{"compound": "Si2BON3", "space_group": "Pmn21", "method": "DFT (r2SCAN)", "density [g/cm3]": 2.38, "decomposition energy (negative if stable) [meV per atom]": 79, "atomization energy per atom [eV per atom]": 6.30}
{"compound": "KCO2F", "space_group": "Pna2_1", "method": "PBE0", "net spin moment [Bohr magnetons per atom]": 0.00}
{"compound": "CrO(SeO4)", "space_group": "C2/c", "method": "r²SCAN+rVV10", "cell volume per atom [Å³ per atom]": 12.2}
{"compound": "LiTlO2", "space_group": "I4_1/amd", "system": "compare: structure", "method": "DFT (PBE)", "PBE-optimized volume [Å³ per atom]": 12.48, "energy of formation calculated with the PBE functional [eV per atom]": -1.080}
{"compound": "NbS", "space_group": "Pnma", "method": "DFT (PBE)", "B0 [GPa]": 148}
{"compound": "CaZn2", "space_group": "Fd-3m", "method": "DFT (r2SCAN)", "net spin moment [Bohr magnetons per atom]": 0.00}
{"compound": "zinc-blende BP", "space_group": "F-43m", "method": "DFT (r2SCAN)", "theoretical smallest direct gap [eV]": 3.60, "experiment": "BP (F-43m): smallest direct gap = 4.25 eV (film, photo- and electroreflectance)"}
{"compound": "Mg4VO5", "space_group": "I4/mmm", "method": "DFT (r2SCAN)", "cell volume per atom [Å³ per atom]": 9.4}
{"compound": "PdGeF8", "space_group": "Imm2", "method": "DFT (PBE)", "density [g/cm3]": 4.30, "decomposition energy (negative if stable) [meV per atom]": 64, "atomization energy per atom [eV per atom]": 3.37}
{"compound": "VCoOsBe", "space_group": "F-43m", "method": "DFT (r2SCAN)", "net spin moment [Bohr magnetons per atom]": 0.00}
{"compound": "YOsI", "space_group": "P-3m1", "method": "r²SCAN+rVV10", "ΔEf [eV per atom]": -0.90}
{"compound": "OsIr3Be4", "space_group": "Cmmm", "method": "DFT (PBE)", "ΔEf [eV per atom]": -0.41}